Q: What does r²SCAN+D4 give for Mg₃S₂Se (010) (Immm, No. 71) (7.9 Å film) (remark: doubtful: it includes the strain energy of another functional's geometry)?
A: The surface energy γ is 0.58 J/m2.

Task: estimate the GGA-PBEsol result for a slab model of the (100) surface of GdVO₄ (about 7 Å thick, with S for the outermost O).
Answer: conduction band minimum below the vacuum level 4.77 eV

Q: What does HSE06+D3 give for a 2D slab of Sc₂Se₃ (P-3m1, No. 164) (3 layers)?
A: The ionization potential is 6.95 eV.

Q: What does evGW0@r²SCAN give for Al₃BP₄ (Cm, No. 8)?
A: The theoretical band gap Eg is 2.17 eV.

Q: What does HSE06 hybrid DFT give for a slab model of the (110) surface of Ti₃TaNb (about 10 Å thick (on the ordered crystal's own axes), with Sc for the outermost Nb)?
A: The theoretical band gap Eg is 0.00 eV.

Task: estimate the HSE06 hybrid DFT result for Mn at the Co position (MnCo) in U₂Co₂Al (P4/mbm, No. 127) (1 in 12).
Answer: average DOS within approximately ±0.4 eV of the Fermi level 0.719 states/eV per atom

Q: What does HSE06 hybrid DFT give for Hg₄Zn₂Se₃Te₃ (Pm, No. 6)?
A: The theoretical energy gap between occupied and unoccupied states is 0.000 eV.

Task: estimate the r2SCAN meta-GGA result for a slab model of the (110) surface of BaVS₃ (about 11 Å thick, with Se for the outermost S).
Answer: work function 3.66 eV

Q: What does HSE06 hybrid DFT give for CrClBr₂ (C2/m, No. 12)?
A: The magnetic moment per atom is 0.75 μ_B/atom.

Q: What does GGA-PBEsol give for a neutral Ge vacancy (5-fold site) in Ba2Pt4NiGe3 (P-4m2) (30-atom cell)?
A: The average DOS within approximately ±0.4 eV of the Fermi level is 0.729 states/eV per atom.

Task: estimate the r2SCAN meta-GGA result for Ba₂GeBi₂ (010) (C2/m, No. 12) (6.9 Å film).
Answer: average nearest-neighbor distance 2.991 Å, z_max − z_min of the slab's atomic positions 4.897 Å and minimum distance between any two atoms 2.668 Å

Task: estimate the r2SCAN meta-GGA result for Sr₃Si₅ (P31m, No. 157).
Answer: lattice parameter a 7.192 Å and lattice parameter c 4.549 Å

Task: estimate the MACE-MPA-0 (machine-learned potential) result for Rh₂In₂Sn (P4/mbm, No. 127).
Answer: ΔEf -0.27 eV/atom

Q: What does TM give for NbPtGe (001) (Pnma, No. 62) (3.7 Å film) (remark: doubtful: it includes the strain energy of another functional's geometry)?
A: The surface energy γ is 2.06 J/m2.

Q: What does HSE06 hybrid DFT give for MgCuAgI₄ (I-4, No. 82)?
A: The K0 is 14 GPa.

Task: estimate the EAM (force field) result for Fe₅PtPd₃Ni (P4mm, No. 99).
Answer: G_VRH 53.91 GPa, aggregate Young's modulus Y (VRH) 146.5 GPa, elastic tensor component C11 254.9 GPa, elastic tensor component C12 109.7 GPa, elastic tensor component C13 160.3 GPa and elastic tensor component C33 191.7 GPa

Task: estimate the r²SCAN+SOC result for Si at the Sn position (SiSn) in ScZr₃Sn₂ (P-4m2, No. 115) (1 in 8).
Answer: average DOS within approximately ±0.4 eV of the Fermi level 0.804 states/eV per atom

Q: What does MACE-MPA-0 (machine-learned potential) give for Ta substituting for Zr in ZrAg2 (I4/mmm) (1 in 9)?
A: The substitution energy E_sub is 1.75 eV.

Q: What does SevenNet-0 (machine-learned potential) give for C at the N position (CN) (site 2 of 7) in YSc₅AlN₇ (Cm, No. 8) (1 in 14)?
A: The substitution energy E_sub is 2.91 eV.

Q: What does optPBE-vdW give for Cr substituting for In in InGaZnO4 (R3m) (1 in 4)?
A: The substitution energy E_sub is -0.66 eV.

Task: estimate the r²SCAN+SOC result for Hf₄AuSnN₂ (P-6m2, No. 187) (remark: doubtful: it includes the strain energy of another functional's geometry).
Answer: ΔEf -1.16 eV/atom

Task: estimate the GGA-PBEsol result for Sn at the Si position (SnSi) in LiSr₂SiO₄F (P2₁/m, No. 11) (1 in 4).
Answer: theoretical widest band gap in the vicinity of the Fermi level 3.326 eV and theoretical energy gap between occupied and unoccupied states 3.326 eV

Q: What does GGA-PBEsol give for As at the Bi position (AsBi) in Ca₂ScBiO₆ (P2₁/c, No. 14) (1 in 4)?
A: The substitution energy E_sub is -1.48 eV.

Task: estimate the MACE-MPA-0 (machine-learned potential) result for the (100) surface of Ba2Cu3O5 (Cmmm) (7.9 Å film).
Answer: surface energy γ 0.55 J/m2

Task: estimate the DD-PBE0 result for Mg at the Ca position (MgCa) (site 1 of 2) in NaCa₂AgBr₆ (R3, No. 146) (1 in 6).
Answer: theoretical widest band gap in the vicinity of the Fermi level 5.536 eV and theoretical energy gap between occupied and unoccupied states 5.536 eV

Q: What does GGA-PBEsol give for Cu₂HgSnS₄ (110) (Pmn2₁, No. 31) (10.1 Å film)?
A: The ionization potential is 4.91 eV.

Q: What does r2SCAN meta-GGA give for Sr₂GeSe₄ (Ama2, No. 40)?
A: The V/N is 29.5 Å³/atom.
When it is measured, the volume is 28.70 Å³/atom (diffraction).

Q: What does HSE06 hybrid DFT give for Bi substituting for Ir (site 2 of 2) in TaIr (Pmma) (1 in 12) (remark: doubtful: it includes the strain energy of another functional's geometry)?
A: The substitution energy E_sub is 3.30 eV.

Q: What does SevenNet-0 (machine-learned potential) give for NbIrCo (Cmcm, No. 63)?
A: The V/N is 14.2 Å³/atom.

Q: What does SOGGA give for Hf₂AlN (11-20) (R-3m, No. 166) (7.9 Å film)?
A: The theoretical band gap Eg is 0.00 eV.

Task: estimate the r2SCAN meta-GGA result for Y₂PTe (R3m, No. 160).
Answer: ΔEf -1.78 eV/atom

Q: What does r2SCAN meta-GGA give for ScPt₃Ga₃ (0001) (R-3, No. 148) (11.7 Å film)?
A: The average nearest-neighbor distance is 2.531 Å, the z_max − z_min of the slab's atomic positions is 10.90 Å and the minimum distance between any two atoms is 2.488 Å.